DFT results

[rSCAN] C1 Ge2 Si2 Ta1 (P3m1, trigonal), -1.5% biaxial strain in the (0001) plane: calculated band gap Eg = 0.00 eV
[r²SCAN] ferroelectric orthorhombic zirconium dioxide: longest O bond length in the first coordination shell = 2.265 Å
[HSEsol] ruthenium diarsenide (Pnnm, orthorhombic), on the lattice of FeAs2: calculated direct band gap = 1.610 eV
[PBE] Al2 C4 Ti3 W3 (P3m1, trigonal): enthalpy of formation = -0.43 eV/atom
[PBE+U] WCrO3F2 (P21/m): enthalpy of formation = -2.46 eV/atom
[PBE] Ta3Ga2 (P4/mbm), +1% biaxial strain in the (110) plane: lattice parameter a = 6.913 Å, c-axis length = 3.550 Å, ρ_calc = 13.36 g/cm3, average nearest-neighbor distance = 2.583 Å, shortest Ta–neighbor distance in the first coordination shell = 2.620 Å, longest Ta bond length in the first coordination shell = 2.768 Å
[PBE0@PBE] Ba1 O6 Pb1 Zr2 (P4/mmm, tetragonal): calculated band gap Eg = 5.56 eV
[GFN1-xTB (tight binding)] ordered In₀.₅Ga₀.₅P (Pmn2₁, orthorhombic), -2% uniaxial strain along [100]: atomic volume = 23.8 Å3/atom
[SCAN] Hf6CoNi3Si6 (Cm): calculated band gap Eg = 0.00 eV
[PBEsol] LiCu2F5 (Cmcm), +2.4% uniaxial strain along [001]: longest F bond length in the first coordination shell = 2.129 Å, avg. transverse strain εT = -0.575 %
[PBE+D3] F1 H6 P1 Si1, two-dimensional structure (remark: doubtful): ionisation energy = 7.07 eV
[PBE] ordered Cd₀.₅Zn₀.₅Cl₂, two-dimensional structure, +2% biaxial strain in its plane: E_strain = 3.515 meV per atom, average in-plane stress σ2D (+ tensile, − compressive) = 0.878 N/m
[PBEsol] LuAlO3 (I4/mcm): lattice parameter a = 5.136 Å, c-axis length = 7.318 Å, ρ_calc = 8.601 g/cm3, average nearest-neighbor distance = 1.936 Å [experiment: LuAlO3 (perovskite, Pnma): density = 8.34 g/cm³ (single crystal)]
[PET-MAD-S 1.6 (machine-learned potential)] ordered Hf₀.₅Zr₀.₅N (P6̄m2, hexagonal), +3.6% uniaxial strain along [0001], other dimensions held: wavenumber of the lowest-lying optical phonon at the Brillouin zone centre (negative if imaginary) = 143.0 1/cm
[vdW-DF-cx] bismuth chloride oxide (P4/nmm, tetragonal), on the lattice of YOCl: average electron effective mass = 0.29 m0
[r²SCAN] Ag2 Co1 Cu1 (P4/mmm, tetragonal): total magnetic moment per atom = 0.49 μB/atom
[PBEsol] Cd1 Cu1 O2 (P4/mmm, tetragonal): ρ_calc = 7.620 g/cm3, average nearest-neighbor distance = 2.240 Å, lattice parameter a = 3.180 Å, c-axis length = 4.481 Å, average Cu-site bond length (6 nearest neighbors) = 2.246 Å
[MACE-MPA-0 (machine-learned potential)] IrPtO4 (Cmmm), +2% uniaxial strain along [100], other dimensions held: E_strain = 4.271 meV per atom, axial stress under uniaxial loading (tensile positive) = 5.928 GPa
[SevenNet-0 (machine-learned potential)] Al1 Ga2 In1 N3 P1 (Pm, monoclinic), -1% biaxial strain in the (001) plane: E_strain = 1.517 meV per atom, mean biaxial stress (tension positive) = -1.671 GPa
[SCC-DFTB (tight binding)] body-centered cubic silver: atomic volume = 19.3 Å3/atom [experiment: Ag (Fm-3m): volume = 17.06 Å³/atom (diffraction)]
[PET-OMAD-S (machine-learned potential)] B2 N1 P1 (R3m, rhombohedral), -2.4% biaxial strain in the (0001) plane, other dimensions held: E_strain = 16.32 meV per atom, mean biaxial stress (tension positive) = -13.07 GPa
[PBE] scandium aluminate (R3m, rhombohedral): enthalpy of formation = -3.25 eV/atom
[PBE+D3(BJ)] Mo2 Nb1 S8 Ta1 (Imm2, orthorhombic), +1% biaxial strain in the (010) plane (remark: doubtful): DOS within ~0.4 eV of EF = 0.347 states/eV per atom
[HSE06@PBE] SnGeO2 (P4/nmm), +0.75% biaxial strain in the (001) plane: calculated direct band gap = 2.638 eV